We ran r2SCAN on Zn2PAt (No. 122) (remark: without LO-TO splitting) and found that its highest zone-center phonon frequency is 404 cm-1.
When Cs3HF2 (P-3m1) is calculated with LDA, the shear modulus (Hill average) is 10.50 GPa, the Young's modulus (Hill average) is 27.46 GPa, the elastic constant C11 is 36.90 GPa, the elastic constant C12 is 14.56 GPa and the elastic constant C13 is 19.54 GPa.
We ran MS-B86bl on BaMg2N2 (No. 164) (at 3 GPa) and found that its volume is 16 Å³/atom.
We ran r2SCAN on TiRh4Pt (No. 216) and found that its density is 12.10 g/cm³, its mean distance to the nearest neighbour is 2.649 Å, its lattice constant a is 7.110 Å and its mean distance from the Rh site to its 6 nearest neighbours is 2.514 Å.
We ran vdW-DF2 on HfVCS (No. 187) and found that its formation energy is -1.0 eV/atom.
When Ca2La2Ir (No. 123) is calculated with PBEsol, the phonon-limited resistivity at 300 K is 50 μΩ cm.
When ScIn2Te2S2 (No. 8) is calculated with PBEsol, the formation energy is -0.8 eV/atom.
We ran HSE12s on ordered Hf0.25Ti0.75 (No. 63) and found that its density of states within about 0.2 eV of the Fermi level is 0.614 states/eV per atom.
We ran r2SCAN+D4+SOC on KMg2Cd2P3 (No. 166) (on the lattice of KMg2Cd2As3) and found that its computed smallest direct gap is 0.939 eV.
When FeTi (No. 166) is calculated with PBEsol, the volume is 12 Å³/atom. When FeTi (Pm-3m) is measured, the volume is 13.18 Å³/atom (diffraction).
We ran PBEsol on BeHgZnSe3 (No. 44) and found that its volume is 22 Å³/atom.
We ran PET-OMat-S (machine-learned potential) on CoAu2CuSn2 (No. 71) (-1.5% uniaxial strain along [100]) (remark: not the ground state; without LO-TO splitting) and found that its highest zone-center phonon frequency is 188 cm-1.